* CaSb [P63/mmc], +4.5% biaxial strain in the (0001) plane: LAK (remark: doubtful: the k-mesh, or the interpolation on it, may be too coarse) energy relative to the unstrained cell 29.97 meV/atom, mean in-plane stress, positive in tension 3.098 GPa
* cesium hexafluoroiridate(IV) [Fm-3m, no. 225]: r²SCAN volume 20.3 Å³/atom; vs observed: Cs2IrF6 (P-3m1): volume = 18.78 Å³/atom (296 K, diffraction)
* Ge2O6SnZr [P4/mmm, no. 123]: LAK formation energy -1.72 eV/atom
* AlCu11 intermetallic [C2/m, no. 12]: PET-OMat-S (machine-learned potential) lowest optical phonon at the zone centre (negative if imaginary) 109.3 cm⁻¹
* WNbPt2 intermetallic [Cmmm, no. 65]: GGA-PBEsol lowest optical phonon at the zone centre (negative if imaginary) 80.57 cm⁻¹
* Mg5PdIn intermetallic [P4/mmm, no. 123]: vdW-DF-C09 density of states within about 0.2 eV of the Fermi level 0.347 states/eV per atom
* L12 Cu3Pd [Pm-3m, no. 221], ε_[110] = -1.5%, uniaxial: DFT-LDA (remark: doubtful: the k-mesh, or the interpolation on it, may be too coarse) density of states within about 0.2 eV of the Fermi level 0.381 states/eV per atom, mean Fermi velocity 6.820 10⁵ m/s
* B-type yttrium oxide: GLLB-SC mean electron effective mass 1.15 m_e
* tungsten nickel phosphide WNiP [P-62m, no. 189], ε_[0001] = -3.6%, uniaxial: GGA-PBEsol volume 11.9 Å³/atom
* hafnium zirconium titanium oxide Hf2ZrTiO8 [C2/m, no. 12], +1% biaxial strain parallel to (001): HSE calculated band gap 4.12 eV
* TiNi6As [P4/mmm]: HSE (remark: doubtful: it includes the strain energy of another functional's geometry) formation energy -0.29 eV/atom
* barium lead telluride Ba2PbTe3 [P-3m1, no. 164], -2% biaxial strain parallel to (0001): GGA-PBEsol volume 38.3 Å³/atom
* Mn5Cu intermetallic [Cmmm, no. 65]: GGA-PBEsol formation energy 0.09 eV/atom
* HgSnBi2 intermetallic [Fm-3m, no. 225]: r²SCAN formation energy 0.21 eV/atom
* Mn4FeNi3 intermetallic [Pmmm, no. 47], ε_[010] = -1%, uniaxial: SevenNet-0 (machine-learned potential) volume 12.1 Å³/atom
* double perovskite Ba2CdO6W: SevenNet-l3i5 (machine-learned potential) volume 15.3 Å³/atom
* As3Ga4Sb [P-43m, no. 215]: r²SCAN shear modulus (Hill average) 43.27 GPa, Young's modulus (Hill average) 106.7 GPa, elastic constant C11 107.4 GPa, elastic constant C12 46.16 GPa, elastic constant C44 54.54 GPa
* Sc2InAlN4 [P4mm]: GGA-PBEsol (remark: without LO-TO splitting) highest zone-center phonon frequency 728 cm-1
* magnesium indium vanadium oxide Mg2InVO6 [R3, no. 146]: r²SCAN hole mass (harmonic mean over directions) 1.276 m_e
* Ti2SiN [R-3m]: r²SCAN-L formation energy -1.13 eV/atom
* C40 vanadium disilicide, +2% axial strain along [0001] at fixed cross-section: DFT-LDA density of states within about 0.2 eV of the Fermi level 0.620 states/eV per atom
* Hf6SiGe5 [C2]: r²SCAN formation energy -0.70 eV/atom
* Ta3Ti2W3 intermetallic [Immm, no. 71], ε_[001] = +0.8%, uniaxial: HSE calculated band gap 0.00 eV
* Mg3N2 [P63/mmc]: GGA-PBEsol shear modulus (Hill average) 73.69 GPa, Young's modulus (Hill average) 181.6 GPa, elastic constant C11 211.2 GPa, elastic constant C12 94.27 GPa, elastic constant C13 48.88 GPa
* tetragonal yttrium niobate: PET-MAD-S 1.6 (machine-learned potential) volume 12.4 Å³/atom; vs observed: YNbO4 (C2/c): volume = 12.36 Å³/atom (diffraction)
* VMn2Ge [P4/mmm], -2.4% biaxial strain in the (100) plane: LDA+SOC density of states within about 0.2 eV of the Fermi level 0.906 states/eV per atom, largest spin moment on one atom 0.487 μB, largest orbital moment on one atom, in size 0.009 μB
* CuF3 [C2/m]: vdW-DF-C09 (remark: doubtful: the run may have ended in a false, metastable or unconverged electronic or spin state) largest spin moment on one atom 0.000 μB
* sodium titanium nitride Na2TiN2 [P-3m1, no. 164]: r²SCAN+SOC density of states within about 0.2 eV of the Fermi level 0.244 states/eV per atom
* InSbTe2 [Fd-3m, no. 227]: PET-OMAD-S (machine-learned potential) volume 30.6 Å³/atom
* Ti4IrNi3 [R-3m], +0.8% biaxial strain in the (0001) plane: SOGGA density of states within about 0.2 eV of the Fermi level 1.233 states/eV per atom, energy relative to the unstrained cell 1.242 meV/atom, mean in-plane stress, positive in tension 2.170 GPa
* Nb3Cu intermetallic [Cmmm, no. 65], lattice parameters set to V3Cu values: AM05 calculated band gap 0.00 eV
* BaFSbSe2 [P21/c, no. 14]: DD-RSH-CAM calculated band gap 2.39 eV